First-principles data

α-gadolinium
functional: vdW-DF3-opt2
isotropic shear modulus: 23.3 GPa
isotropic Young's modulus: 57.8 GPa
isotropic Poisson's ratio: 0.241
elastic constant C11: 72.3 GPa
elastic constant C12: 25.0 GPa
elastic constant C13: 16.4 GPa
experiment: shear modulus = 22.3 GPa (hcp, 293 K), Young's modulus = 56.29 GPa, Poisson's ratio = 0.254 (hcp), C11 = 67.83 GPa (quoted from Palmer), C12 = 25.6 GPa (hexagonal, single crystal, 298 K), C13 = 21 GPa (295 K, measured values compiled by Hearmon)

jamesonite (Pb4FeSb6S14)
functional: B3LYP
remark: it relaxed far from the starting structure
isotropic shear modulus: 8.23 GPa
isotropic Young's modulus: 20.5 GPa
isotropic Poisson's ratio: 0.242
elastic constant C11: 18.9 GPa
elastic constant C12: 7.5 GPa
elastic constant C13: 12.0 GPa